Pt2CsFr3H4 [Amm2] | MS2 | excess enthalpy over a mechanical mixture of I4/mmm Fr2PtH2 and I4/mmm Cs2PtH2 0.138 meV/atom
Al3InP2Sb2 [C2] | DFT (PBEsol) | formation energy -0.27 eV per atom
Ge2S3Se [P-3m1] | rVV10 | polycrystalline shear modulus in the Voigt-Reuss-Hill approximation 21.26 GPa | E_VRH 54.16 GPa | C11 128.1 GPa | C12 39.54 GPa | C13 17.06 GPa
BiZnRbF6 [P312] | DFT (PBEsol) | atomic volume 19.2 A^3/atom
InKTe2 [I4/mcm] | DFT (r2SCAN) | lowest zone-center optical phonon frequency (negative if imaginary) 52.26 1/cm | orientation-averaged phonon thermal conductivity at 300 K 1.350 W/mK | phonon thermal conductivity perpendicular to the c-axis at 300 K 0.717 W/mK | lattice thermal conductivity parallel to c (300 K) 2.615 W/mK | κl,avg (300 K, no isotope scattering) 1.361 W/mK
Zn2Zr [P-62m] | SCAN+rVV10 | formation energy -0.37 eV per atom; vs experimental value: Zn2Zr (Fd-3m): formation enthalpy = -148 kJ/mol (298 K)
Ga3In2N5 [Imm2] | GFN1-xTB (tight binding) (remark: without LO-TO splitting) | top zone-centre optical mode 495 1/cm
AlIn4P4As [Imm2], (010) in-plane biaxial strain of +3%, no out-of-plane cell relaxation | PBEsol+D3(BJ) | theoretical energy band gap 0.41 eV
ScBaP [P4/nmm] | MACE-MPA-0 (machine-learned potential) | maximum phonon frequency at Γ (simulation cell) 279.4 1/cm
Sn2HfSSe5 [P3m1] | DFT (LDA) | theoretical Eg (direct) 0.826 eV
CoK2F2Br2 [C2/m], +2% equibiaxial strain in (001) | hybrid DFT (HSE06) | cell parameter a 13.01 Å | b lattice parameter 4.107 Å | unit cell dimension c 7.404 Å | ρ 3.332 g/cm³ | mean distance to the closest neighbouring atom 2.358 Å | minimum first-shell distance around F 1.928 Å
AlCuNiMo [F-43m] | EAM (force field) | polycrystalline shear modulus in the Voigt-Reuss-Hill approximation 38.19 GPa | E_VRH 103.1 GPa | C11 137.3 GPa | C12 103.4 GPa | C44 65.25 GPa | νH 0.350
Fe5Hf [F-43m] | hybrid DFT (HSE06) | atomic volume 13.9 A^3/atom
Ga2Te2Se [Cm] | rVV10 (remark: doubtful: the cell and its end members may not have kept one structure) | excess enthalpy over a mechanical mixture of C2/m Ga2Se3 and C2/m Ga2Te3 20.04 meV/atom
PtSrO3 [Imma], +1% equibiaxial strain in (100) | DFT (r2SCAN) | theoretical Eg (direct) 0.437 eV
Sc2ZnGa [P4/mmm] | DFT (r2SCAN) | formation energy -0.57 eV per atom
CdBaOS [P63mc] | HISS+SOC | theoretical Eg (direct) 3.505 eV
clinosafflorite (CoAs2) | DFT (PBEsol) | atomic volume 15.0 A^3/atom; vs experimental value: volume = 15.42 Å³/atom (diffraction)
gamma-Ge3N4 [Fd-3m], +1.5% [111] uniaxial strain | DFT (r2SCAN) | low-frequency dielectric constant 15.1; vs experimental value: Ge3N4 (amorphous): static permittivity = 8 (CVD film)
BeHgS2 [Cm] | BEEF-vdW | effective mass of electrons 0.20 m₀
BaAgSn [P63/mmc] | r2SCAN+SOC | atomic volume 32.9 A^3/atom
InAlPSb [R3m] | DFT (r2SCAN) | lowest zone-center optical phonon frequency (negative if imaginary) 59.90 1/cm | orientation-averaged phonon thermal conductivity at 300 K 14.78 W/mK | phonon thermal conductivity perpendicular to the c-axis at 300 K 16.16 W/mK | lattice thermal conductivity parallel to c (300 K) 12.02 W/mK | κl,avg (300 K, no isotope scattering) 14.85 W/mK
Al3GaAs4 [Amm2] | hybrid DFT (HSE06) | theoretical energy band gap 1.98 eV; vs experimental value: Ga0.25Al0.75As (alloy, F-43m): band gap = 2.0 eV (300 K, indirect, Schottky barrier photoresponse)
PbCdTe2 [R-3m] | DFT (PBEsol) | atomic volume 30.1 A^3/atom